Computed values

We ran Stillinger-Weber (force field) on Cd3ZnS2Te2 (R3m) (+1% (0001) biaxial strain) and found that its energy relative to the unstrained structure is 1.662 meV atom⁻¹ and its average in-plane stress (σxx + σyy)/2 (tensile > 0) is 0.951 GPa. When ordered Rb0.25K0.75I (Cmmm) (constrained to the RbTl3I4 lattice) is calculated with PBEsol, the Debye temperature (elastic) is 129.2 K. We ran PBEsol+D3 on CdIn4P4S (R3m) (-1% (0001) biaxial strain) and found that its directionally averaged hole effective mass (harmonic mean) is 0.160 m0. We ran HSE06 on Ba2BiTaO6 (C2/m) (-1% axial strain in the [100] direction) and found that its theoretical bandgap energy is 3.4 eV. In the lab, Ba2BiTaO6 (R-3) shows a band gap of 3.2 eV (film, 40 nm, optical absorption). When hexagonal gallium monosulfide ([11-20]–[1-100] shear strain: +4.5%) is calculated with HSE06+D3, the electron effective mass is 0.48 m0. When NdCuPb (P63/mmc) is calculated with SevenNet-0 (machine-learned potential) (remark: not the ground state), the K0 is 62 GPa. We ran HSE06 on HfMoS3Te (P3m1) and found that its density of states within about 0.2 eV of the Fermi energy is 0.232 states/eV per atom. When TiSn2Se6 (R-3) (constrained to the TiSn2S6 lattice) is calculated with r2SCAN+D3(BJ), the density of states within about 0.2 eV of the Fermi energy is 0.185 states/eV per atom. We ran PBEsol on B2 CoFe (Pm-3m) (+1.6% uniaxial strain along [001]) and found that its orbital magnetic moment of the most magnetic element is 0.055 μB, its energy relative to the unstrained structure is 1.319 meV atom⁻¹ and its σ (uniaxial, tension positive) is 2.605 GPa. We ran r2SCAN+rVV10 on C5H5N3S (P-1) (remark: doubtful) and found that its directionally averaged hole effective mass (harmonic mean) is 3.581 m0. We ran PET-OMat-S (machine-learned potential) on Hf2ZrW3N6 (P-62m) and found that its wavenumber of the lowest-lying optical phonon at the Brillouin zone centre (negative if imaginary) is 128.6 cm-1. We ran PBEsol on SrN6 (Fddd) and found that its Voigt–Reuss–Hill shear modulus is 18.25 GPa, its E_VRH is 47.78 GPa, its Poisson's ratio νH in the Hill approximation is 0.309, its polycrystalline P-wave velocity is 4.878 km s⁻¹ and its polycrystalline transverse sound velocity is 2.565 km s⁻¹. When LiFeHfTiO6 (R3) is calculated with TASK, the net spin moment is 0.5 μB/atom. When Ni6InGaN (P4/nmm) is calculated with r2SCAN, the density of states within about 0.4 eV of the Fermi energy is 0.587 states/eV per atom and the energy relative to the ordered F-43m structure is -18.43 meV atom⁻¹. We ran optB88-vdW on Al4BP5 (R3m) and found that its directionally averaged hole effective mass (harmonic mean) is 0.344 m0. When Ca2CuAgNiO2S2 (I-4m2) is calculated with r2SCAN, the net spin moment is 0.1 μB/atom. We ran r2SCAN on LN-type zinc metatitanate ([0001]–[1-100] shear strain: +1.5%) and found that its energy relative to the unstrained structure is 0.473 meV atom⁻¹ and its shear stress is 1.062 GPa. We ran MGGAC on CrPt4 (P-1) (-2.4% (100) biaxial strain) and found that its density of states within about 0.4 eV of the Fermi energy is 1.048 states/eV per atom and its largest on-site spin moment is 3.138 μB. We ran MACE-MPA-0 (machine-learned potential) on CuSnCl3 (Pm) (remark: without LO-TO splitting) and found that its maximum zone-center phonon frequency (no LO-TO splitting) is 249 cm-1. When Sr2AgAuBi2 (P-4m2) is calculated with PBEsol, the density of states within about 0.2 eV of the Fermi energy is 0.094 states/eV per atom, the Voigt–Reuss–Hill shear modulus is 21.01 GPa, the E_VRH is 55.03 GPa, the C11 is 75.25 GPa, the C12 is 37.74 GPa and the C13 is 31.44 GPa. When ordered ZrTe0.5Se0.5 (P-1) is calculated with PBEsol, the density of states within about 0.4 eV of the Fermi energy is 0.471 states/eV per atom and the energy relative to the ordered Pmc21 structure is -38.43 meV atom⁻¹. We ran r2SCAN+rVV10 on BaPb3O4 (P-62c) and found that its directionally averaged hole effective mass (harmonic mean) is 0.955 m0. We ran PBEsol on Cr2Ir2Co2GaSi (P-4m2) and found that its volumetric mass density is 11.81 g/cm^3, its mean NN distance is 2.503 angstrom, its lattice parameter along the a axis is 4.097 angstrom, its cell length c is 5.901 angstrom and its mean Cr-site bond distance (CN = 8) is 2.525 angstrom. We ran r2SCAN+D3(BJ) on In2Sb2S3Te3 (P2/m) and found that its volumetric mass density is 5.768 g/cm^3, its mean NN distance is 2.712 angstrom, its lattice parameter along the a axis is 6.848 angstrom, its lattice parameter b is 4.043 angstrom, its cell length c is 10.04 angstrom and its conventional unit cell angle β is 99.48 degrees. When Ga2AsBi (I-42d) is calculated with SOGGA11-X (remark: doubtful: the cell isn't fully relaxed), the volume per atom is 27 A^3/atom. We ran PBEsol on Ga4N2PAs (Cm) (+3.38% shear strain between [010] and [100]) and found that its density of states within about 0.2 eV of the Fermi energy is 0.110 states/eV per atom, its energy relative to the unstrained structure is 2.730 meV atom⁻¹ and its shear stress is 1.611 GPa. When Ti5Si (P-62m) (at 5 GPa) is calculated with AM05 (remark: doubtful: it includes the strain energy of another functional's geometry), the enthalpy relative to the R32 phase is 39.56 meV atom⁻¹. We ran HSE06 on MnAgCuAl (F-43m) (+2% biaxial strain in the (001) plane) and found that its net spin moment is 1.1 μB/atom. We ran r2SCAN on CdLaPd2 (R-3m) and found that its formation energy is -0.7 eV atom⁻¹. We ran PET-OMat-S (machine-learned potential) on ZrAuCuIn (F-43m) (remark: without LO-TO splitting) and found that its maximum zone-center phonon frequency (no LO-TO splitting) is 150 cm-1. When In7N2P5 (I-4m2) is calculated with PET-OMat-S (machine-learned potential), the K0 is 70 GPa. We ran PBEsol on FeIr3Ga2 (P4/mmm) (+2% (110) biaxial strain) and found that its volume per atom is 14 A^3/atom.